Crystal, Space group, System, Method, Remark, Result, expt.
Sb4S3SeTe2, -, 2D sheet, PBEsol, doubtful, E_vac − E_CBM 4.57 eV, -
YHf2V intermetallic, No. 25, -, LDA (VWN), -, density of states within about 0.2 eV of the Fermi energy 1.195 states/eV per atom; ⟨vF⟩ 2.116 10⁵ m/s; spin polarisation near the Fermi level 18.18 %; maximum site-projected spin moment 1.252 μ_B, -
rubidium nitride RbN2, No. 139, -, LDA, without LO-TO splitting, highest optical phonon frequency at Γ 1952 cm-1, -
GeSi2N4, R3m, +1.2% uniaxial strain along [1-100], PBE, -, lattice parameter a 5.681 Å; c lattice constant 13.86 Å; ρ 4.792 g/cc; avg. NN distance rNN 1.868 Å; shortest N nearest-neighbour distance 1.815 Å; distance from N to its farthest first-shell neighbor 2.002 Å, -
willemite-II Si3N4, -, at 8 GPa, SevenNet-l3i5 (machine-learned potential), -, cell volume per atom 9.5 Å3/atom, "Si3N4 (P63/m) at ambient pressure: volume 10.39 Å³/atom (200 K, diffraction)"
Ca3CTe, No. 221, -2.25% uniaxial strain parallel to [001], RPBE, without LO-TO splitting, highest optical phonon frequency at Γ 371 cm-1, -
tantalum tin selenide TaSnSe4, No. 164, +1.5% equibiaxial strain in (0001), PBE+D3(BJ), -, relative change in the (0001) interplanar spacing -0.933 %, -
ordered Sn0.25Si0.75O2, No. 42, -, PBEsol, -, cell volume per atom 20.1 Å3/atom, -
Al4P2AsSb, No. 160, -, GFN1-xTB (tight binding), -, K0 70 GPa, -
Ni3Si, Pm-3m, -, PBEsol, doubtful, density of states within about 0.2 eV of the Fermi energy 0.448 states/eV per atom, -
SbScSe2Te, -, 2D sheet, PET-OMat-S+D3(BJ) (machine-learned potential), -, lowest zone-center optical phonon frequency (negative if imaginary) 51.38 cm-1, -
AsSbSTe2, -, "sheet, +2% biaxial strain in its plane", PBE0@PBE, -, theoretical band gap Eg 1.58 eV, -